Simulation summary

- CuMn(CO3)2 in P21/c: r²SCAN+U formation energy -1.55 eV/atom
- FeTa3O6F6 in No. 2: r²SCAN+U+rVV10 formation energy -3.12 eV/atom
- Pr2Cd3Sb4 in P21/m: r²SCAN+rVV10 formation energy -0.65 eV/atom
- RhTaMoO7 in No. 2: r²SCAN+rVV10 formation energy -2.16 eV/atom
- As2TeS2 in No. 8: optB86b-vdW formation energy -0.04 eV/atom
- Zn2CrS4 in No. 58: r²SCAN+rVV10 formation energy -0.84 eV/atom
- Ag2HfO3 in No. 8: DFT-r2SCAN formation energy -1.94 eV/atom
- La2AlSe5 in No. 12: r²SCAN+rVV10 formation energy -1.81 eV/atom
- Li9Fe10Se12S8 in No. 82: r²SCAN+rVV10 formation energy -0.77 eV/atom
- Ga2HfO3 in No. 14: DFT-r2SCAN formation energy -2.45 eV/atom
- MoMnSi in No. 62: DFT-r2SCAN formation energy -0.36 eV/atom
- LaHfO in No. 143: DFT-r2SCAN formation energy -1.98 eV/atom
- NaMnFe3W2O12 in No. 146: r²SCAN+U formation energy -1.93 eV/atom
- LaSbSe in No. 12: r²SCAN+rVV10 formation energy -1.77 eV/atom
- MgFe3Cu2Al4 in No. 123: r²SCAN+rVV10 formation energy -0.18 eV/atom
- CsTl2Fe3O6 in P321: r²SCAN+rVV10 formation energy -1.51 eV/atom
- Y3Rh2Ge in Cmcm: DFT-r2SCAN formation energy -0.86 eV/atom
- Mg6Sc7Ti5S24 in No. 164: DFT-r2SCAN formation energy -1.86 eV/atom
- VMoS4F in No. 2: r²SCAN+rVV10 formation energy -1.28 eV/atom
- CsVF3 in No. 194: DFT-HSE06 formation energy -3.09 eV/atom
- BaBe5P4 in No. 82: DFT-r2SCAN formation energy -0.57 eV/atom
- Sc6Ge in No. 4, spin-unpolarized: DFT-r2SCAN formation energy -0.28 eV/atom
- KTaO3 in Pm-3m: DFT-r2SCAN formation energy -2.93 eV/atom [expt.: formation enthalpy = -1408 kJ/mol (perovskite, powder, calorimetry)]
- Th2BeSi3 in No. 69: DFT-r2SCAN formation energy -0.65 eV/atom
- ZrTa2Ge3 in No. 14: DFT-r2SCAN formation energy -0.50 eV/atom
- CrWF7 in C2/c: r²SCAN+U+rVV10 formation energy -2.77 eV/atom
- Zr2PNO5F6 in I41md: DFT-r2SCAN formation energy -2.86 eV/atom
- RuIr11 in No. 65: DFT-r2SCAN formation energy -0.02 eV/atom
- BaSrCrRuO6 in No. 216: DFT-r2SCAN formation energy -2.40 eV/atom
- CaHg2O3 in No. 63: DFT-r2SCAN formation energy -1.39 eV/atom
- Pa2CrSi2 in Immm: DFT-r2SCAN formation energy -0.41 eV/atom
- Mo3C2H in No. 194: DFT-PBEsol formation energy -0.19 eV/atom